Simulation summary

| Crystal | Space group | Case | Theory | Remark | Result | lab value |
|---|---|---|---|---|---|---|
| ZnNiRuY$_{2}$ | #44 | - | r2SCAN | without LO-TO splitting | maximum zone-center phonon frequency (no LO-TO splitting) 198 cm-1 | - |
| Sn3Ge2Pb | I-4m2 | - | SevenNet-0 (machine-learned potential) | - | polycrystalline shear modulus in the Voigt-Reuss-Hill approximation 7.52 GPa; Young's modulus (Voigt–Reuss–Hill average) 21.11 GPa; elastic tensor component C$_{11}$ 44.49 GPa; elastic tensor component C$_{12}$ 29.19 GPa; elastic tensor component C$_{13}$ 32.93 GPa; elastic tensor component C$_{33}$ 51.55 GPa | - |
| CdSb$_{2}$ | #98 | -1.5% equibiaxial strain in (110) | SG4 | - | density of electronic states g(E) within roughly 0.2 eV on either side of the Fermi level 0.101 states/eV per atom; strain energy per atom 3.876 meV/atom; mean in-plane stress σ$_{∥}$ (positive = tensile) -1.323 GPa | - |
| CoBa$_{3}$N$_{2}$O | #123 | - | r2SCAN | - | total magnetic moment per atom 0.42 Bohr magnetons per atom | - |
| AlGaTeS | #156 | (0001) in-plane biaxial strain of -2.4%, no out-of-plane cell relaxation | HSE06+D3(BJ) | - | theoretical smallest direct gap 1.613 eV | - |
| Ga2Al2Te5Se | P1 | - | PBEsol | doubtful | relative permittivity ε$_{r}$ (electronic contribution, averaged over directions) 9.336; n$_{∞}$ (orientational average) 3.055 | - |
| CuAgInPd | #99 | - | PBEsol | - | density of electronic states g(E) within roughly 0.2 eV on either side of the Fermi level 0.328 states/eV per atom; average Fermi velocity 8.572 10⁵ m/s; directionally averaged bare plasma frequency 7.347 eV; intraband plasma frequency ω$_{p}$ (E ∥ ab) 7.437 eV; intraband plasma energy for polarisation parallel to the c axis 7.163 eV; direction-averaged ρλ 9.075 10⁻¹⁶ Ω m² | - |
| MgHfSiO5 | Cc | - | r2SCAN | - | static k value 10.9 | - |
| LiSeS$_{7}$ | #8 | - | rVV10 | without LO-TO splitting | maximum zone-center phonon frequency (no LO-TO splitting) 652 cm-1 | - |
| Pt$_{3}$YB | #99 | - | LDA | - | heat of formation -0.95 eV per atom | - |
| β-PtO2 | Pnnm | -1.5% uniaxial strain along [001] | HSE06 | - | longest O bond length in the first coordination shell 1.991 Å; average lateral strain 0.471 % | - |
| ZnBa$_{2}$ | #38 | - | LAK | - | density of electronic states g(E) within roughly 0.2 eV on either side of the Fermi level 0.912 states/eV per atom; average Fermi velocity 3.260 10⁵ m/s | - |
| Cr$_{2}$La$_{2}$O$_{3}$Se$_{2}$ | #139 | - | PBEsol | not the ground state | elastic tensor component C$_{44}$ 42.81 GPa; largest local spin magnetic moment μ$_{spin}$ 2.747 Bohr magnetons | - |
| Ge3C | P3m1 | - | GFN1-xTB (tight binding) | - | elastic tensor component C$_{44}$ 34.32 GPa; Poisson's ratio ν$_{H}$ in the Hill approximation 0.350; H$_{V}$ (empirical estimate) 4.777 GPa; aggregate compressional wave velocity V$_{P}$ 5.160 km/s; transverse elastic wave velocity in the polycrystal 2.480 km/s; θ$_{D}$ from elastic constants 313.6 K | - |
| Ca$_{3}$BaO$_{4}$ | #194 | - | PET-OMat-S+D3(BJ) (machine-learned potential) | - | bulk modulus B$_{0}$ 92 GPa | - |
| CdZn$_{3}$As$_{4}$P$_{4}$ | #1 | - | PBEsol | - | average electron effective mass 0.22 m₀ | - |
| NiPtBaAs$_{2}$ | #119 | - | r2SCAN | - | mean atomic volume 21.5 Å³ per atom | - |
| Pt$_{3}$STe$_{4}$Se | #146 | - | r2SCAN+D3(BJ) | - | heat of formation -0.41 eV per atom | - |
| AlZn$_{3}$Mg$_{2}$ | #166 | +1.6% equibiaxial strain in (0001) | r2SCAN | - | mean atomic volume 17.0 Å³ per atom | - |
| NiAs-type MgSe | - | -0.75% equibiaxial strain in (0001) | HSE06 | - | theoretical bandgap 3.32 eV | unstrained MgSe (zinc blende, F-43m): band gap = 4.05 eV (300 K) |
| InAl$_{3}$Ag$_{4}$Mg$_{2}$Sr$_{2}$ | #8 | - | PBEsol | - | mean atomic volume 22.4 Å³ per atom | - |
| FeLaF$_{6}$ | #225 | +0.8% equibiaxial strain in (110) | PBEsol+DMFT | - | largest paramagnetic-state d-shell local moment at long times 4.811 Bohr magnetons; largest instantaneous d-shell magnetic moment 4.829 Bohr magnetons | - |
| WHfMoO6 | P312 | - | LDA | doubtful | mean atomic volume 11.0 Å³ per atom | - |
| Ga4Al2BAs7 | R3m | - | PBEsol | - | mean atomic volume 21.4 Å³ per atom | - |
| YLaRbKTe$_{4}$ | #10 | - | r2SCAN+SOC | - | mean atomic volume 38.7 Å³ per atom | - |
| Rb$_{2}$CsAsF$_{6}$ | #146 | - | CAM-B3LYP | - | theoretical bandgap 9.12 eV | - |
| bcc Mo | - | - | PET-OMAD-S (machine-learned potential) | - | aggregate compressional wave velocity V$_{P}$ 6.060 km/s; transverse elastic wave velocity in the polycrystal 2.981 km/s; θ$_{D}$ from elastic constants 401.1 K | longitudinal speed of sound = 6.29 km/s (293 K), transverse speed of sound = 3.35 km/s (polycrystal, 295 K), Debye temperature = 450 K (low-temperature value) |
| CdRbK$_{3}$As$_{2}$ | #160 | - | SevenNet-0 (machine-learned potential) | - | minimum optical phonon frequency ω$_{min}$ at the Γ point (imaginary modes negative) 37.42 cm-1 | - |
| chalcopyrite MgGeAs$_{2}$ | - | at 3 GPa | Hartree-Fock | - | minimum optical phonon frequency ω$_{min}$ at the Γ point (imaginary modes negative) 101.0 cm-1 | - |
| Zn$_{2}$Cd$_{4}$STe$_{5}$ | #156 | - | PBEsol | - | polycrystalline shear modulus in the Voigt-Reuss-Hill approximation 14.34 GPa; Young's modulus (Voigt–Reuss–Hill average) 38.86 GPa; elastic tensor component C$_{11}$ 62.81 GPa; elastic tensor component C$_{12}$ 35.74 GPa; elastic tensor component C$_{13}$ 31.07 GPa | - |
| Sr$_{3}$CaS$_{4}$ | #123 | - | r2SCAN | - | θ$_{D}$ from elastic constants 363.9 K | - |
| Zn$_{4}$Hg$_{2}$S$_{3}$Te$_{3}$ | #156 | - | SG4 | without LO-TO splitting | maximum zone-center phonon frequency (no LO-TO splitting) 319 cm-1 | - |